SevenNet-0 (machine-learned potential) predicts that Ti2MoN3 (P-3m1) has an incompressibility of 291 GPa.

RPBE gives α-Fe an incompressibility of 171 GPa. When it is measured, the bulk modulus is 164.4 GPa (body-centered cubic, 300 K, energy-dispersive X-ray diffraction).

PET-MAD-S 1.6 (machine-learned potential) predicts that GeSn5N8 (R-3m) has an incompressibility of 188 GPa.

rigid-ion Morse (force field) gives monoclinic MgGeO3 (C2/m, #12) an incompressibility of 124 GPa. In the lab, MgGeO3 (ilmenite, R-3) shows a bulk modulus of 187 GPa (powder, isothermal, K' assumed 4, cubic anvil press XRD).

MACE-MPA-0+D3(BJ) (machine-learned potential) gives orthorhombic GaAlP2 (Pmn2_1, #31) an incompressibility of 92 GPa.

GGA-PBE gives TiN (Fm-3m) (on the lattice of InN) an incompressibility of 42 GPa. Experimentally, unstrained TiN (rock-salt, Fm-3m) has a bulk modulus of 318 GPa.

GGA-PBEsol predicts that YAg2P2 (I4/mmm) has an incompressibility of 106 GPa.

GGA-PBEsol predicts that cubic Rb2SbNbO6 (Fm-3m, #225) has an incompressibility of 174 GPa.

WC predicts that trigonal Mg2HgSeTe2 (P3m1, #156) has an incompressibility of 41 GPa.

PET-OMat-S (machine-learned potential) gives RuCo2NiSi8 (Cmmm) an incompressibility of 160 GPa.

SevenNet-0 (machine-learned potential) gives orthorhombic Fe14CoNi (Cmmm, #65) an incompressibility of 183 GPa.

MACE-MPA-0 (machine-learned potential) gives trigonal Pt4NiAl3 (P3m1, #156) an incompressibility of 173 GPa.

SevenNet-0 (machine-learned potential) predicts that trigonal In2Ga3AlAs6 (P3m1, #156) has an incompressibility of 50 GPa.

PET-OMAD-S (machine-learned potential) gives cubic MgS (Fm-3m, #225) (fixed MgSe cell) an incompressibility of 42 GPa. Experiment gives MgS (Fm-3m) a bulk modulus of 78.9 GPa (powder, high-pressure equation of state).

GGA-PBEsol gives tetragonal Li2TaNbO6 (P4/m, #83) an incompressibility of 155 GPa.

GGA-PBEsol predicts that tetragonal Pb2ZrSnO6 (P4/mmm, #123) has an incompressibility of 167 GPa.

MACE-MPA-0 (machine-learned potential) predicts that InAl3O6 (R32) (R3 order with 38% unlike pairs) has an incompressibility of 208 GPa.

r²SCAN predicts that AuCu3-type YSn3 (Pm-3m, #221) has an incompressibility of 63 GPa.

PET-OMAD-S (machine-learned potential) predicts that monoclinic Sc5InN6 (C2/m, #12) has an incompressibility of 198 GPa.

GGA-PBE predicts that rock-salt NbC (Fm-3m, #225) has an incompressibility of 302 GPa. As measured, it has a bulk modulus of 300 GPa (room-temperature experiment of Brown et al. 1966).

rev-vdW-DF2 predicts that orthorhombic GeS (Pnma, #62) has an incompressibility of 32 GPa. Experimentally, it has a bulk modulus of 40.7 GPa (alpha-SnS type).

GGA-PBE gives hexagonal LiCNS (P6_3mc, #186) an incompressibility of 15 GPa.

PET-OMat-S (machine-learned potential) gives InGa3As2Sb2 (Amm2) an incompressibility of 48 GPa.

PET-OMAD-S (machine-learned potential) gives orthorhombic YSc2AlN4 (Cmme, #67) an incompressibility of 193 GPa.